{"compound": "ordered CdSe₀.₆₂₅Te₀.₃₇₅", "space_group": "P3m1", "system": "-3% (0001) biaxial strain", "method": "DFT-PBEsol", "lattice constant a [Å]": 4.282, "lattice constant c [Å]": 29.64, "density [g/cm³]": 5.918, "mean distance to the nearest neighbour [Å]": 2.656, "shortest distance from Te to its first shell of neighbours [Å]": 2.745, "longest distance from Te to its first shell of neighbours [Å]": 2.804}
{"compound": "ordered Ta₀.₄Nb₀.₆N", "space_group": "R3̄m", "system": "P = 5 GPa", "method": "DFT (r2SCAN)", "lattice constant a [Å]": 3.104, "lattice constant c [Å]": 38.01, "density [g/cm³]": 11.16, "mean distance to the nearest neighbour [Å]": 2.182, "shortest distance from N to its first shell of neighbours [Å]": 2.156, "longest distance from N to its first shell of neighbours [Å]": 2.230}
{"compound": "ordered Sn₀.₇₅Ge₀.₂₅O", "space_group": "C2/m", "method": "rev-vdW-DF2", "lattice constant a [Å]": 5.394, "lattice constant b [Å]": 5.382, "lattice constant c [Å]": 18.93, "density [g/cm³]": 5.956, "mean distance to the nearest neighbour [Å]": 2.137, "β of the conventional cell [°]": 90.36}
{"compound": "molybdenum tantalum oxide (MoTa₃O₈)", "space_group": "Cm", "system": "P = 6 GPa", "method": "DFT (LDA)", "lattice constant a [Å]": 12.68, "lattice constant b [Å]": 3.856, "lattice constant c [Å]": 6.565, "density [g/cm³]": 8.513, "mean distance to the nearest neighbour [Å]": 1.904, "mean distance from the Ta site to its first shell of neighbours [Å]": 1.972}
{"compound": "AgLiP₂Te₆", "space_group": "C2", "method": "DFT-PBEsol", "lattice constant a [Å]": 11.82, "lattice constant b [Å]": 7.609, "lattice constant c [Å]": 7.138, "density [g/cm³]": 5.639, "mean distance to the nearest neighbour [Å]": 2.584, "β of the conventional cell [°]": 120.2}
{"compound": "Si₂GeO₆", "space_group": "C222", "system": "P = 2.5 GPa", "method": "DFT-PBEsol", "lattice constant a [Å]": 5.111, "lattice constant b [Å]": 8.948, "lattice constant c [Å]": 5.649, "density [g/cm³]": 2.890, "mean distance to the nearest neighbour [Å]": 1.624, "shortest distance from O to its first shell of neighbours [Å]": 1.607}
{"compound": "AgLiB₂C₂", "space_group": "P3̄m1", "method": "DFT-PBEsol", "lattice constant a [Å]": 2.773, "lattice constant c [Å]": 7.798, "density [g/cm³]": 5.130, "mean distance to the nearest neighbour [Å]": 1.903}
{"compound": "titanium molybdenum nitride (TiMo₃N₂)", "space_group": "Imm2", "method": "DFT-PBEsol", "lattice constant a [Å]": 4.203, "lattice constant b [Å]": 4.220, "lattice constant c [Å]": 7.892, "density [g/cm³]": 8.630, "mean distance to the nearest neighbour [Å]": 2.065, "shortest distance from Mo to its first shell of neighbours [Å]": 2.069}
{"compound": "Sn3GeO8", "space_group": "C2/m", "system": "+3% biaxial strain in the (001) plane", "method": "DFT-PBEsol", "lattice constant a [Å]": 9.591, "lattice constant b [Å]": 6.466, "lattice constant c [Å]": 4.538, "density [g/cm³]": 6.571, "mean distance to the nearest neighbour [Å]": 1.985, "shortest distance from Sn to its first shell of neighbours [Å]": 2.027}
{"compound": "rocksalt LuSe", "space_group": "Fm3̄m", "method": "DFT-PBEsol", "lattice constant a [Å]": 5.550, "density [g/cm³]": 9.865, "mean distance to the nearest neighbour [Å]": 2.775, "shortest distance from Lu to another atom [Å]": 2.775, "observed": "a = 5.576 Å (diffraction)"}
{"compound": "ordered Sn₀.₂₅Ge₀.₇₅Te", "space_group": "Pm", "system": "-1% (001) biaxial strain", "method": "rev-vdW-DF2", "lattice constant a [Å]": 4.530, "lattice constant b [Å]": 4.223, "lattice constant c [Å]": 11.94, "density [g/cm³]": 6.159, "mean distance to the nearest neighbour [Å]": 2.815, "shortest distance from Sn to its first shell of neighbours [Å]": 2.993}
{"compound": "PbSiP2", "space_group": "R3m", "system": "+1.6% biaxial strain in the (0001) plane", "method": "PBE+D3(BJ)", "lattice constant a [Å]": 3.794, "density [g/cm³]": 4.720, "mean distance to the nearest neighbour [Å]": 2.352, "shortest distance from P to its first shell of neighbours [Å]": 2.194, "longest distance from P to its first shell of neighbours [Å]": 2.372, "strain normal to the (0001) plane [%]": -0.500}
{"compound": "Pb2SnS2Se", "space_group": "Imm2", "system": "+3% biaxial strain in the (001) plane", "method": "DFT-PBEsol", "lattice constant a [Å]": 4.298, "lattice constant b [Å]": 6.102, "lattice constant c [Å]": 12.28, "density [g/cm³]": 6.975, "mean distance to the nearest neighbour [Å]": 2.932, "shortest distance from S to its first shell of neighbours [Å]": 2.889}
{"compound": "Sc-Ta-Pd compound ScTaPd₆", "space_group": "P4/mmm", "system": "uniaxial [110] strain of -1.5%", "method": "DFT-PBEsol", "lattice constant a [Å]": 3.895, "lattice constant c [Å]": 7.916, "density [g/cm³]": 11.96, "mean distance to the nearest neighbour [Å]": 2.731, "shortest distance from Ta to its first shell of neighbours [Å]": 2.731, "longest distance from Ta to its first shell of neighbours [Å]": 2.777}
{"compound": "Ge₆SiC₅", "space_group": "Cm", "method": "DFT (r2SCAN)", "lattice constant a [Å]": 11.82, "lattice constant b [Å]": 3.103, "lattice constant c [Å]": 9.603, "density [g/cm³]": 5.433, "mean distance to the nearest neighbour [Å]": 1.907, "β of the conventional cell [°]": 114.6}
{"compound": "tungsten titanium vanadium oxide (W₂TiVO₈)", "space_group": "Immm", "system": "+1.2% (001) biaxial strain", "method": "DFT-PBE", "remark": "not the ground state", "lattice constant a [Å]": 5.830, "lattice constant b [Å]": 6.726, "lattice constant c [Å]": 6.831, "density [g/cm³]": 7.372, "mean distance to the nearest neighbour [Å]": 1.975, "shortest distance from V to its first shell of neighbours [Å]": 1.923}
{"compound": "Pd-Ni-Cu-Sn compound PdNi₆Cu₂Sn₃", "space_group": "P3̄m1", "method": "DFT-PBEsol", "lattice constant a [Å]": 4.192, "lattice constant c [Å]": 10.32, "density [g/cm³]": 9.963, "mean distance to the nearest neighbour [Å]": 2.522, "shortest distance from Ni to its first shell of neighbours [Å]": 2.498, "longest distance from Ni to its first shell of neighbours [Å]": 3.135}
{"compound": "Pd-Pt compound Pd₂Pt", "space_group": "Cmcm", "system": "P = 8 GPa", "method": "DFT-PBEsol", "lattice constant a [Å]": 3.860, "lattice constant b [Å]": 11.52, "lattice constant c [Å]": 3.831, "density [g/cm³]": 15.90, "mean distance to the nearest neighbour [Å]": 2.706, "mean distance from the Pt site to its 12 nearest neighbours [Å]": 2.718}
{"compound": "potassium bismuth zirconium oxide (KBiZr₂O₆)", "space_group": "Fm3̄m", "method": "DFT (r2SCAN)", "lattice constant a [Å]": 8.270, "density [g/cm³]": 6.182, "mean distance to the nearest neighbour [Å]": 2.239}
{"compound": "GaInSeTe", "space_group": "R3m", "system": "-3% (0001) biaxial strain", "method": "PBE+D3(BJ)", "lattice constant a [Å]": 3.929, "lattice constant c [Å]": 25.59, "density [g/cm³]": 5.694, "mean distance to the nearest neighbour [Å]": 2.614, "shortest distance from Te to its first shell of neighbours [Å]": 2.781, "longest distance from Te to its first shell of neighbours [Å]": 2.781}
{"compound": "anatase TiO₂", "space_group": "I4₁/amd", "system": "P = 6 GPa", "method": "DFT-PBEsol", "lattice constant a [Å]": 3.758, "lattice constant c [Å]": 9.335, "density [g/cm³]": 4.024, "mean distance to the nearest neighbour [Å]": 1.915, "shortest distance from Ti to its first shell of neighbours [Å]": 1.915, "longest distance from Ti to its first shell of neighbours [Å]": 1.966, "observed": "TiO2 (anatase, I41/amd) at ambient pressure: a = 3.79, c = 9.51 Å, density 3.9 g/cm³ (specific gravity)"}
{"compound": "Co₂NF", "space_group": "R3m", "method": "rev-vdW-DF2", "lattice constant a [Å]": 2.996, "lattice constant c [Å]": 17.00, "density [g/cm³]": 5.690, "mean distance to the nearest neighbour [Å]": 1.864}
{"compound": "ordered Si₀.₅Ge₀.₅", "space_group": "Iba2", "system": "+1.2% (001) biaxial strain", "method": "DFT-PBEsol", "lattice constant a [Å]": 6.850, "lattice constant b [Å]": 6.852, "lattice constant c [Å]": 6.723, "density [g/cm³]": 4.240, "mean distance to the nearest neighbour [Å]": 2.397, "shortest distance from Si to its first shell of neighbours [Å]": 2.392}
{"compound": "NiLi₄TeO₆", "space_group": "C2", "method": "PBE+U", "lattice constant a [Å]": 5.203, "lattice constant b [Å]": 8.965, "lattice constant c [Å]": 5.179, "β of the conventional cell [°]": 110.1}
{"compound": "iron nickel silicide (FeNi₃Si₂)", "space_group": "P3̄m1", "system": "P = 12 GPa", "method": "DFT-PBE", "lattice constant a [Å]": 3.834, "lattice constant c [Å]": 4.896, "density [g/cm³]": 7.677, "mean distance to the nearest neighbour [Å]": 2.301, "shortest distance from Ni to its first shell of neighbours [Å]": 2.228, "longest distance from Ni to its first shell of neighbours [Å]": 2.599}
{"compound": "Ge2SbGaTe5", "space_group": "P3m1", "method": "rev-vdW-DF2", "lattice constant a [Å]": 4.195, "lattice constant c [Å]": 16.77, "density [g/cm³]": 6.335, "mean distance to the nearest neighbour [Å]": 2.928, "shortest distance from Sb to its first shell of neighbours [Å]": 3.003, "longest distance from Sb to its first shell of neighbours [Å]": 3.186}
{"compound": "VPd3Ni2SiGe2", "space_group": "Pm", "system": "+2.4% biaxial strain in the (001) plane", "method": "DFT-PBEsol", "lattice constant a [Å]": 6.293, "lattice constant b [Å]": 3.657, "lattice constant c [Å]": 6.061, "density [g/cm³]": 8.940, "mean distance to the nearest neighbour [Å]": 2.406, "shortest distance from Pd to its first shell of neighbours [Å]": 2.533}
{"compound": "ordered Ti₀.₅Zr₀.₅O₂", "space_group": "R3̄m", "method": "DFT-PBEsol", "lattice constant a [Å]": 3.508, "lattice constant c [Å]": 16.80, "density [g/cm³]": 5.649, "mean distance to the nearest neighbour [Å]": 2.088, "shortest distance from Ti to its first shell of neighbours [Å]": 2.044, "longest distance from Ti to its first shell of neighbours [Å]": 2.118, "observed": "Ti0.5Zr0.5O2 (orthorhombic, Pbcn): density 5.15 g/cm³ (theoretical density from unit cell)"}
{"compound": "VAsCl", "space_group": "P3m1", "method": "PBE+D3(BJ)", "lattice constant a [Å]": 3.181, "lattice constant c [Å]": 17.82, "density [g/cm³]": 5.145, "mean distance to the nearest neighbour [Å]": 2.420, "shortest distance from V to its first shell of neighbours [Å]": 2.380, "longest distance from V to its first shell of neighbours [Å]": 2.512}
{"compound": "Co-Fe compound CoFe", "space_group": "Cm", "system": "uniaxial [100] strain of +2.4%", "method": "DFT-PBEsol", "lattice constant a [Å]": 9.064, "lattice constant b [Å]": 2.759, "lattice constant c [Å]": 5.555, "density [g/cm³]": 8.675, "mean distance to the nearest neighbour [Å]": 2.409, "shortest distance from Fe to its first shell of neighbours [Å]": 2.404, "observed": "unstrained CoFe (phase not stated): density 8031 kg/m³"}
{"compound": "WTaS₂Se₂", "space_group": "P3m1", "system": "+1% (0001) biaxial strain", "method": "r²SCAN+D3(BJ)", "lattice constant a [Å]": 3.340, "lattice constant c [Å]": 25.24, "density [g/cm³]": 7.992, "mean distance to the nearest neighbour [Å]": 2.497, "shortest distance from Se to its first shell of neighbours [Å]": 2.546, "longest distance from Se to its first shell of neighbours [Å]": 2.584}
{"compound": "niobium tin sulfide (NbSnS₄)", "system": "two-dimensional (2D) nanosheet, -0.75% in-plane uniaxial strain perpendicular to the shortest lattice vector", "method": "DFT-PBEsol", "lattice constant a [Å]": 3.500, "lattice constant b [Å]": 6.356, "mean distance to the nearest neighbour [Å]": 2.480, "height between the outermost atoms [Å]": 2.899, "shortest distance from S to its first shell of neighbours [Å]": 2.452, "longest distance from S to its first shell of neighbours [Å]": 2.608}